DFT results

Pt9Al2Ga (P-3m1)
functional: AM05
volume per atom: 14.5 A^3/atom

NiCuAl (Imma, No. 74)
functional: r²SCAN
volume per atom: 12.4 A^3/atom

GaBAs2 (P-4m2), at 3 GPa
functional: AM05
volume per atom: 17.3 A^3/atom

Ca$_2$Pd$_3$As (R$\bar{3}$m, No. 166)
functional: r²SCAN
volume per atom: 18.8 A^3/atom

L12 TiAl3 (Pm-3m), -0.5% uniaxial strain along [110]
functional: vdW-DF3-opt1
volume per atom: 15.4 A^3/atom

CaZn$_2$P$_2$ (P$\bar{3}$m1, No. 164), uniaxially strained by +4.5% along [11$\bar{2}$0]
functional: r²SCAN
volume per atom: 19.5 A^3/atom
observed: unstrained CaZn2P2 (P-3m1): volume = 19.31 Å³/atom (diffraction)

KCuCl$_2$ (I$\bar{4}$2d, No. 122)
functional: PET-MAD-S 1.6+D3(BJ) (machine-learned potential)
remark: doubtful: it relaxed to a cell whose proportions differ from the given one's by over 8%
volume per atom: 23.0 A^3/atom

Sc$_5$Al$_2$N$_7$ (R$\bar{3}$m, No. 166), +1% biaxial strain parallel to (0001)
functional: GGA-PBEsol
volume per atom: 10.5 A^3/atom

RbInPH (P63mc)
functional: r²SCAN
volume per atom: 24.9 A^3/atom

Hf$_2$S (P6$_3$/mmc, No. 194), -2.4% biaxial strain parallel to (10$\bar{1}$0)
functional: HSE
volume per atom: 18.9 A^3/atom

Mg$_3$Cd$_2$HgSe$_6$ (P3m1, No. 156)
functional: r²SCAN
volume per atom: 27.7 A^3/atom

K$_6$B$_2$As$_3$P (P1, No. 1)
functional: MACE-MPA-0 (machine-learned potential)
volume per atom: 30.6 A^3/atom

TiO$_2$ (Ibam, No. 72)
functional: MACE-MPA-0 (machine-learned potential)
volume per atom: 20.3 A^3/atom
observed: TiO2 (P42/mnm): volume = 10.41 Å³/atom (diffraction)

NaIF6 (R-3)
functional: r²SCAN
volume per atom: 15.9 A^3/atom

SrCaRh$_4$Sn$_4$ (Cmmm, No. 65), uniaxially strained by +1.5% along [001]
functional: HSE12s
volume per atom: 22.1 A^3/atom

Pt$_5$Au (P4/mmm, No. 123)
functional: r2SCAN+rVV10
volume per atom: 15.4 A^3/atom

VFe$_4$AlSn$_2$ (R$\bar{3}$m, No. 166)
functional: PET-OMat-S (machine-learned potential)
volume per atom: 13.3 A^3/atom

Th$_2$As$_2$Se (P$\bar{3}$m1, No. 164)
functional: SevenNet-0 (machine-learned potential)
volume per atom: 27.6 A^3/atom

ZrZnAl$_2$ (P4/mmm, No. 123), 1.5 GPa
functional: SevenNet-0 (machine-learned potential)
volume per atom: 16.8 A^3/atom

GaInAsSb (P3m1)
functional: r2SCAN+D4
volume per atom: 28.4 A^3/atom

Bi$_2$CrInO$_6$ (R3, No. 146)
functional: r2SCAN+rVV10
volume per atom: 13.0 A^3/atom

CsSiS$_3$ (P$\bar{1}$, No. 2), uniaxially strained by +1.5% along [100]
functional: r²SCAN
volume per atom: 28.5 A^3/atom

Cs$_2$TiF$_4$Cl$_2$ (C2/m, No. 12)
functional: PET-OMat-S (machine-learned potential)
remark: doubtful: it relaxed to a cell whose proportions differ from the given one's by over 8%
volume per atom: 30.3 A^3/atom

Sn5MgS4Te2 (P3m1)
functional: HSE
volume per atom: 34.7 A^3/atom

L12 TaCo$_3$, +0.8% biaxial strain parallel to (111)
functional: r²SCAN
volume per atom: 11.8 A^3/atom
observed: unstrained TaCo3 (Pm-3m): volume = 12.36 Å³/atom (diffraction)

BeGaAlTe4 (I-4), +1.6% biaxial strain in the (001) plane
functional: PET-MAD-S 1.6+D3(BJ) (machine-learned potential)
volume per atom: 28.8 A^3/atom

Li$_3$TaSe$_2$Te$_2$ (Cmm2, No. 35), uniaxially strained by +1.5% along [010]
functional: GGA-PBEsol
volume per atom: 32.3 A^3/atom

Cd2ZnSe3 (I-4m2), at 6 GPa
functional: PET-OMat-S+D3(BJ) (machine-learned potential)
volume per atom: 24.3 A^3/atom

LiPr$_2$O$_3$H (Immm, No. 71)
functional: MACE-MPA-0 (machine-learned potential)
volume per atom: 12.1 A^3/atom

Co$_5$Al$_4$Sn (P4/mmm, No. 123)
functional: r²SCAN
volume per atom: 12.0 A^3/atom

InAl2BN4 (P-42m), at 2.5 GPa
functional: SCAN
volume per atom: 10.1 A^3/atom

Fr2NbSeI5 (I4mm)
functional: PET-MAD-S 1.6 (machine-learned potential)
volume per atom: 42.6 A^3/atom